With AM05, we obtain for WCrRu$_{2}$N$_{4}$ in P3m1 (remark: not the ground state; doubtful: differences from other cells or methods may come from unequal k-meshes, smearings or other settings) a density of states N(E) averaged over approximately E$_{F}$ ± 0.2 eV of 0.782 states/eV per atom, a spin polarisation of the electronic states near the Fermi level of 15.76 % and a max. atomic spin moment m$_{s}$ of 1.185 Bohr magnetons. With PBE+D3, we obtain for Al2AsSb in P3m1 a heat of formation of -0.3 eV per atom. Calculations on RuCo$_{3}$ in C2/m with DFT (PBE) yield an average Ru-site bond length (12 nearest neighbors) of 2.551 Å. When NaOH (P21/m) is measured, the volume is 10.98 Å³/atom (diffraction). With r2SCAN+D4, we obtain for NaOH in P4/nmm an average volume per atom of 10 Å³/atom. Calculations on RhCo$_{3}$ in Cmmm (+4.5% shear strain between [001] and [010]) with DFT (PBE) yield a ⟨d$_{NN}$⟩ of 2.462 Å, a minimum distance from Rh to its nearest neighbors of 2.533 Å and a longest center-to-vertex distance in the Rh coordination polyhedron of 2.628 Å. With DFT (LDA), we obtain for an atomically thin sheet of MoTe$_{2}$ (+1.5% uniaxial strain along a shortest lattice vector) a calculated band gap of 0.0 eV. Calculations on a sheet of Hf3ZrSe7Te (+4.8% biaxial strain in its plane) with DFT (PBEsol) yield an electron affinity of 5.0 eV. With DFT (PBEsol), we obtain for Ga$_{5}$InN$_{6}$ in P4/mmm a ρ of 7.545 g/cm³, a ⟨d$_{NN}$⟩ of 2.074 Å, an a-axis lattice constant of 3.061 Å, a cell length c of 12.86 Å and an average Ga-site bond length (6 nearest neighbors) of 2.146 Å. Calculations on ZnTiWO$_{6}$ in Cm (+2% uniaxial strain along [100], other dimensions held) with DFT (LDA) (remark: doubtful) yield a directionally averaged hole effective mass (harmonic mean) of 1.947 m_e. With PET-MAD-S 1.6 (machine-learned potential), we obtain for wurtzite ZnSe in P63mc (+1% biaxial strain in the (0001) plane) a strain-induced change in total energy of 1.718 meV per atom and an avg. in-plane stress (+ = tension) of 1.195 GPa. With DFT (PBE), we obtain for TiGe in F-43m (remark: without LO-TO splitting) a highest-frequency Γ mode without LO–TO splitting of 244 cm⁻¹. Calculations on GaAlAs$_{2}$ in C2 with DFT (PBE) yield a ΔE vs. C222 order of -0.517 meV per atom.